crystal	symmetry	system	method	calculated band gap [eV]	lab value
TiTa2Nb2	C2/m, monoclinic	(100) surface, 20.0 Å film	HISS	0.00	-
CdSn2Te3	I4/mmm, tetragonal	(100) surface, 6.6 Å film	DFT (r2SCAN)	0.00	-
chalcopyrite ZnSnN2	I-42d, tetragonal	(110) surface, 8.4 Å film	HSE12	1.77	-
ThAu2Si2	I4/mmm, tetragonal	(100) surface, 6.5 Å film	hybrid DFT (HSE06)	0.00	-
TiWN2	P3m1	(11-20) surface, 4.6 Å film	optB88-vdW	0.00	-
Co3Ni2	R-3m, rhombohedral	(10-11) surface, 6.3 Å film	DFT-LDA	0.00	-
Bi2O2BrI	P4mm	-	HSEsol	2.20	Bi2O2BrI (alloy, P4/nmm): band gap = 1.81 eV (diffuse-reflectance absorption edge)
BiSb3S2Te4	Pm, monoclinic	atomically thin sheet, 2 layers	HSEsol	0.76	-
La2Sb	P4/nmm, tetragonal	(101) surface, 4.1 Å film	DFT (PBEsol)	0.00	bulk La2Sb (I4/mmm): band gap = 0 eV (a metal, no gap)
Mg2TeCl2	C2/m	-	r²SCAN+D4	1.78	-
BaHfAu2Ga2	P-6m2	(11-20) surface, 4.4 Å film	DFT (PBEsol)	0.00	-
Sn2SiGeN4	Cm, monoclinic	-	DFT (PBEsol)	0.65	-